formula; symmetry; case; measured; theory; remark; result
WNiP2; P63/mmc; -; -; r²SCAN with spin–orbit coupling; The undoped crystal's own electrons and holes change the coefficient by 10 μV/K or more up to 10²¹ per cm³ at 300 K, up to 10²¹ at 600 K and up to 10²¹ at 900 K, and the second set's often at heavier doping and lower temperature too. Those values, of which some even have their sign reversed, hang on the overlap, and on giving electrons and holes the same relaxation time. r2SCAN can close a real gap. HSE06 gives these bands no gap; "intrinsic Seebeck coefficient along the a axis at 300 K -7 μV/K; Seebeck tensor component S_cc at 300 K without doping 8 μV/K"
Mg6FeGa2; P-62m; -; -; r²SCAN with spin–orbit coupling; -; "orbital moment of Fe for c-axis magnetisation 0.075 μ_B; iron orbital moment m_orb for S ∥ a 0.073 μ_B"
HfV2O7; Pa-3; V on Hf's site, in the growth that favours it most; -; r²SCAN with HSE06 band edges; -; "formation energy at the VBM for charge state +1 -2.04 eV; formation energy at the VBM for charge state 0 0.43 eV; formation energy at the VBM for charge state -1 3.49 eV; formation energy at the VBM for charge state -2 7.35 eV"
Mn2TiGa; P4/mmm; XPS Ti 2p signal, reference: titanium, in space group 194; -; r2SCAN; -; "BE shift -0.33 eV; core-level shift due to final-state effects 0.41 eV"
La3Ga5O12; Ia-3d; at T = 600 K; -; r2SCAN; -; "phonon frequency below which 50% of the heat is carried for a grain size of 100 nm 48 cm^-1; phonon frequency below which 90% of the heat is carried for a grain size of 100 nm 149 cm^-1"
Ba2IrO4; P21/c; 193Ir Mössbauer spectrum; -; r2SCAN; -; "quadrupole splitting ΔE_Q of Ir 6.48 mm/s; zz component of the Ir electric-field-gradient tensor in its principal axis system 41.9 ×10²¹ V/m²; EFG asymmetry parameter η at the Ir site 0.12"
Ti2Mn3Al; P4/mmm; -; -; r2SCAN; -; energy above the convex hull 46 meV per atom
amorphous HfSiO4; -; Ni on Si's site, mean over sites, Fermi level at the valence band's top, against fcc Ni and Si; -; r2SCAN; "the same calculation in HSE06 failed its lab check; a learned potential made the glass"; "E_form for charge state 0 8.18 eV; E_form for charge state -1 8.98 eV; E_form for charge state -2 11.29 eV; E_form for charge state -3 15.71 eV"
Ba2GeO4; P21/c; point defect Fe_{Ge}; -; r²SCAN with HSE06 band edges; further charges may be stable; (+2/+1) thermodynamic transition level above the valence band edge 1.35 eV
Ti5B2Te; I4/mcm; -; -; r2SCAN; -; universal anisotropy 0.10
double perovskite Ba2LuNbO6; -; hole-type charge carriers; -; HSE06 with spin–orbit coupling; -; "Seebeck coefficient S at T = 600 K and doping concentration 1e+18 cm⁻³ 833 μV/K; Seebeck coefficient S at T = 600 K and doping concentration 1e+19 cm⁻³ 635 μV/K; Seebeck coefficient S at T = 600 K and doping concentration 1e+20 cm⁻³ 437 μV/K; Seebeck coefficient S at T = 600 K and doping concentration 1e+21 cm⁻³ 240 μV/K"
Sr6NiIn2; P21/c; -; -; r2SCAN; -; "zz component of the Ni electric-field-gradient tensor in its principal axis system 2.38 ×10²¹ V/m²; EFG asymmetry parameter η at the Ni site 0.73; magnitude of e²qQ/h at the Ni site 9.33 MHz; highest zero-field quadrupole resonance frequency of the Ni nuclei 5.06 MHz; zz component of the In electric-field-gradient tensor in its principal axis system -8.10 ×10²¹ V/m²; EFG asymmetry parameter η at the In site 0.95"
Zr3GeO8; I-42m; point defect Ge_{Zr}, 4d site at (0, 0.5, 0.25); -; r²SCAN with HSE06 band edges; further charges may be stable; "(+3/0) thermodynamic transition level above the valence band edge 0.70 eV; (+3/0) thermodynamic transition level below the conduction band edge 5.02 eV; (0/-2) thermodynamic transition level above the valence band edge 4.48 eV; (0/-2) thermodynamic transition level below the conduction band edge 1.25 eV"
orthopyroxene MgGeO3; -; point defect Mg_{Ge}, 8c site (0.19, 0.03, 0.84), most favorable growth conditions for this defect; -; r²SCAN with HSE06 band edges; -; "formation energy at the VBM for charge state +2 3.26 eV; formation energy at the VBM for charge state +1 3.81 eV; formation energy at the VBM for charge state -1 5.94 eV; formation energy at the VBM for charge state -2 8.75 eV"
CaMg6MnO8; P4/mmm; -; -; r2SCAN; -; spin-wave velocity along the slowest direction 0.59 km/s
OsF6; Pnma; 189Os Mössbauer spectrum; -; r²SCAN+rVV10; -; "eQV_zz(Os) -23.14 mm/s; zz component of the Os electric-field-gradient tensor in its principal axis system -32.5 ×10²¹ V/m²; EFG asymmetry parameter η at the Os site 0.71"
CsCoUS3; Cmcm; -; -; r²SCAN+rVV10; -; "μ_Co 1.91 μ_B; μ_U -1.96 μ_B"
Tl(NH3)2Cl; C2/c; -; -; r²SCAN+rVV10; -; "Tl rms displacement from equilibrium along a, ⟨u_a²⟩^(1/2), at 298 K 0.227 angstrom; root-mean-square displacement of thallium atoms along b at 298 K 0.190 angstrom; rms vibrational amplitude of thallium in the c direction at 298 K 0.245 angstrom; N rms displacement from equilibrium along a, ⟨u_a²⟩^(1/2), at 298 K 0.184 angstrom; root-mean-square displacement of nitrogen atoms along b at 298 K 0.224 angstrom; rms vibrational amplitude of nitrogen in the c direction at 298 K 0.229 angstrom"
CrNiRhIr; Pmm2; -; -; r²SCAN with spin–orbit coupling; -; "Rh orbital magnetic moment (spin quantization axis along b) 0.048 μ_B; Ir orbital magnetic moment (spin quantization axis along b) 0.109 μ_B; orbital moment of Ni for c-axis magnetisation 0.046 μ_B"
La3IrZn3; C2/m; 193Ir Mössbauer spectrum; -; r2SCAN; -; "quadrupole splitting ΔE_Q of Ir -3.92 mm/s; zz component of the Ir electric-field-gradient tensor in its principal axis system -25.4 ×10²¹ V/m²; EFG asymmetry parameter η at the Ir site 0.01"
Nd3Ir; Pnma; 193Ir Mössbauer spectrum; -; r2SCAN; -; "quadrupole splitting ΔE_Q of Ir 3.40 mm/s; zz component of the Ir electric-field-gradient tensor in its principal axis system 20.9 ×10²¹ V/m²; EFG asymmetry parameter η at the Ir site 0.59"
Cs4Au6S5; P31m; -; -; r²SCAN+rVV10; -; "zz component of the Au electric-field-gradient tensor in its principal axis system -54.0 ×10²¹ V/m²; EFG asymmetry parameter η at the Au site 0.08; magnitude of e²qQ/h at the Au site 714 MHz; highest zero-field quadrupole resonance frequency of the Au nuclei 357 MHz"
spurrite (Ca5Si2O8(CO3)); -; point defect Ca_{i}, under the most favorable growth conditions for the defect; -; r²SCAN with HSE06 band edges; further charges may be stable; formation energy at the VBM for charge state +1 -0.68 eV
6H-perovskite NaBa3Ir2O9; -; -; -; r2SCAN; -; "zz component of the Ir electric-field-gradient tensor in its principal axis system -14.7 ×10²¹ V/m²; EFG asymmetry parameter η at the Ir site 0.00"
Cr2Ni9Sb; P4/mmm; -; -; r²SCAN with spin–orbit coupling; -; "MAE/V 0.47 MJ/m³; anisotropy energy E_ani 0.20 meV per magnetic atom; μ₀H_K 2.8 T; magnetic hardness parameter √(K/(μ₀M_s²)) 1.81; theoretical limit of the magnetic energy product (BH)_max 36 kJ/m³"
LaOBr; P4/nmm; r²SCAN-relaxed geometry; band gap 5.35 eV (powder, diffuse reflectance); G0W0@r²SCAN, plus r²SCAN's shift by spin-orbit coupling; -; calculated smallest direct band-gap energy E_g,dir 6.06 eV
Cs2NaTlBi2; Ibam; -; -; r²SCAN+rVV10; -; DOS at the Fermi level (SOC included) 0.16 per eV per atom
ZB GaAs; -; point defect Cl_{i}; -; HSE06; -; "(+1/-1) thermodynamic transition level above the valence band edge 1.00 eV; (+1/-1) thermodynamic transition level below the conduction band edge 0.35 eV"
Mg14CoSn; P-6m2; -; -; r2SCAN; -; "average Bader charge of Co -3.92 e; average Bader charge of Sn -2.97 e"
LaMn3Cr4O12; Im-3; at 600 K; -; r²SCAN+U; -; "phonon frequency below which 50% of the heat is carried for a grain size of 100 nm 95 cm^-1; phonon frequency below which 90% of the heat is carried for a grain size of 100 nm 293 cm^-1"
BaMg3Sn2; C2/m; n-type carriers; -; r²SCAN with spin–orbit coupling; The undoped crystal's own electrons and holes change the coefficient by 10 μV/K or more up to 10²¹ per cm³ at 300 K, up to 10²¹ at 600 K and up to 10²¹ at 900 K, and the second set's often at heavier doping and lower temperature too. Those values, of which some even have their sign reversed, hang on the overlap, and on giving electrons and holes the same relaxation time. r2SCAN can close a real gap. HSE06 gives these bands no gap; "Seebeck coefficient S at T = 300 K and doping concentration 1e+18 cm⁻³ 13 μV/K; Seebeck coefficient S at T = 300 K and doping concentration 1e+19 cm⁻³ 13 μV/K; Seebeck coefficient S at T = 300 K and doping concentration 1e+20 cm⁻³ 12 μV/K; Seebeck coefficient S at T = 300 K and doping concentration 1e+21 cm⁻³ 0 μV/K"
VMnCoIr; Pmmm; -; -; r2SCAN; -; zz component of the Mn electric-field-gradient tensor in its principal axis system -1.08 ×10²¹ V/m²